Within SCAN, Ruddlesden-Popper Ba3Zr2S7 in P42/mnm is found to have a volume of 27 Å³/atom. In experiments on it, the volume is 26.32 Å³/atom (153 K, diffraction).
zircon-type YAsO4 in I41/amd was studied in r2SCAN+rVV10, where its lattice constant a equals 7.040 Å and its lattice constant c equals 6.289 Å. When it is measured, a = 7.039, c = 6.272 Å (chernovite, single crystal).
α-GeTe in R3m was studied in vdW-DF3-opt2, where its lattice constant a equals 4.205 Å and its lattice constant c equals 10.734 Å. When GeTe (R3m) is measured, a = 4.163 Å (powder X-ray diffraction).
Within GGA-PBEsol, D024 HfPd3 in P63/mmc is found to have an energy of formation of -0.9 eV/atom. Experiment gives it a formation enthalpy of -354 kJ/mol (powder, direct synthesis calorimetry).